{"compound": "BaMgZn2", "space_group": "No. 160", "system": "+1% uniaxial strain along [0001]", "method": "hybrid DFT (HSE06)", "calculated band gap [eV]": 0.00}
{"compound": "MgCd4Te5", "space_group": "R3m", "method": "DFT (r2SCAN)", "volume [Å³ per atom]": 35.0}
{"compound": "CuS2C2O6Cl6", "space_group": "P-1", "method": "rev-vdW-DF2", "density of states within about 0.4 eV of the Fermi level [states/eV per atom]": 0.282}
{"compound": "monoclinic benzene (C6H6)", "space_group": "No. 14", "system": "at 1 GPa", "method": "HSE06+D3", "longest distance from C to its first shell of neighbours [Å]": 1.083}
{"compound": "C2H4N4", "space_group": "No. 14", "system": "at 1 GPa", "method": "r2SCAN+D3(BJ)", "lattice constant a [Å]": 3.535, "lattice constant b [Å]": 11.91, "lattice constant c [Å]": 9.154, "density [g/cm³]": 1.449, "mean distance to the nearest neighbour [Å]": 1.111, "shortest distance from H to its first shell of neighbours [Å]": 1.026, "experimental value": "C2H4N4 (P21/c): a = 3.787, b = 12.409, c = 9.118 Å (single crystal, 200 K, single-crystal X-ray diffraction, on the paper's own axes)"}
{"compound": "InTiPt6", "space_group": "P4/mmm", "method": "TM", "calculated band gap [eV]": 0.00}
{"compound": "C5H5NO3S", "space_group": "No. 14", "system": "at 3 GPa", "method": "rVV10", "volume [Å³ per atom]": 8.7, "experimental value": "C5H5NO3S (P21/c) at ambient pressure: volume 10.26 Å³/atom (298 K, diffraction)"}
{"compound": "Ta2NbW5", "space_group": "No. 69", "method": "DFT (r2SCAN)", "density of states within about 0.4 eV of the Fermi level [states/eV per atom]": 0.523}
{"compound": "SnSiS2Se2", "system": "2D form", "method": "PET-OMat-S (machine-learned potential)", "lowest optical phonon at the zone centre (negative if imaginary) [cm⁻¹]": 93.04}
{"compound": "chalcopyrite AgAlSe2", "space_group": "I-42d", "system": "+0.8% uniaxial strain along [110]", "method": "WC", "volume [Å³ per atom]": 24.2, "experimental value": "unstrained AgAlSe2 (I-42d): volume 23.83 Å³/atom (diffraction)"}
{"compound": "FeRu3", "space_group": "No. 139", "method": "PBEsol+SOC", "calculated band gap [eV]": 0.00}
{"compound": "Cs2CuBrCl6", "space_group": "No. 139", "system": "+4.5% shear strain between [001] and [100]", "method": "DFT (PBEsol)", "remark": "doubtful", "hole mass (harmonic mean over directions) [m_e]": 0.444}
{"compound": "Fe14CoNi", "space_group": "No. 139", "system": "-1% biaxial strain in the (001) plane", "method": "DFT (PBEsol)", "calculated band gap [eV]": 0.00}
{"compound": "chalcopyrite CdGeP2", "space_group": "No. 122", "system": "+1.5% biaxial strain in the (001) plane", "method": "DFT-LDA", "calculated smallest direct gap [eV]": 0.583, "experimental value": "CdGeP2 (chalcopyrite, I-42d): band gap 1.72 eV (300 K, direct, undoped)"}
{"compound": "HfTi2Al2N5", "space_group": "No. 166", "method": "DFT (r2SCAN)", "formation energy [eV per atom]": -1.62}
{"compound": "Ni8N", "space_group": "Fm-3m", "system": "spins ferromagnetic", "method": "vdW-DF-cx", "density of states within about 0.2 eV of the Fermi level [states/eV per atom]": 1.422, "spin polarisation near the Fermi level [%]": -40.50, "largest spin moment on one atom [μB]": 0.593}